Calculated properties

We ran r2SCAN on LuTiTaO6 (11-1) in P2_1/c and found that its surface energy is 1.34 J/m2.
We ran r2SCAN+U on Li2WF6 in P-31m and found that its volume is 10.7 Å³/atom.
We ran the study of a defect in HSE06 (with r2SCAN's lattice and size correction) on As on the Ti site (As(Ti)) in Zr5Ti7O24 in Pc and found that its defect's donor level by HSE06, below the conduction-band bottom is 1.30 eV, its defect's acceptor level by HSE06, above the valence-band top is 3.57 eV and its defect's deepest level by HSE06, from the nearer band edge is 1.30 eV.
We ran r2SCAN on interstitial He in La3Ni4P4O2 in I4/mmm and found that its binding energy of one added He atom is -1.41 eV, its volume that one added He atom takes up is 5.9 Å³ and its change of the cell's net moment with one He atom added is 0.00 μB.
We ran LDA on NbGeSb in P4/nmm and found that its volume is 18.3 Å³/atom.
Experiment gives BeTe (F-43m) a smallest direct gap of 4.1 eV (zinc blende, 300 K, optical reflection), a band gap of 2.8 eV and a density of 5.09 g/cm³. When BeTe in F-43m is calculated with HSE06, the computed least direct gap is 4.47 eV, the computed band gap with spin-orbit coupling is 2.35 eV, the density is 5.07 g/cm³ and the energy above competing phases is -500 meV/atom.
In experiments on Zr2Si (I4/mcm), the volume is 19.29 Å³/atom (diffraction). When Zr2Si in P-62m is calculated with r2SCAN, the volume is 19.8 Å³/atom.
Experiment gives BaPd(SeO3)2 (C2/c) a band gap of 2.15 eV (powder, diffuse reflectance absorption edge). When BaPd(SeO3)2 in C2/c is calculated with HSE06, the computed band gap is 3.42 eV.
We ran band alignment in G0W0 (on r2SCAN's bands) on Sn3WO6 (010) in C2/c (remark: the crystal distorts in a learned potential) and found that its ionisation energy by G0W0 is 5.48 eV and its electron affinity by G0W0 at the most stable face is 3.30 eV.
We ran r2SCAN on BaNi2P2 (103) in I4/mmm (ISPIN = 1) and found that its surface energy is 0.71 J/m2.
We ran r2SCAN on LaAu2In4 in Pnma and found that its shear modulus is 31 GPa and its Young's modulus is 83 GPa.
When HfTi2N4 in Cmcm is calculated with r2SCAN, the bulk modulus is 266 GPa.
We ran r2SCAN on Hg8Cd7ReTe8S8 in P1 and found that its formation energy is -0.29 eV/atom.
When Na7Sr8Mn8TlH48 (1-10) in Imm2 is calculated with r2SCAN (remark: may be polar), the surface energy is 0.40 J/m2.
As measured, ZrS2 (P-3m1) has a density of 3.82 g/cm³ (hexagonal, theoretical density) and a cohesive energy of 5.98 eV per atom (heats of formation). When 1T-ZrS2 is calculated with r2SCAN+rVV10, the density is 3.76 g/cm³, the energy above competing phases is -55 meV/atom and the cohesive energy is 5.84 eV/atom.
When alpha-Tl is calculated with r2SCAN+rVV10, the formation energy is 0.00 eV/atom.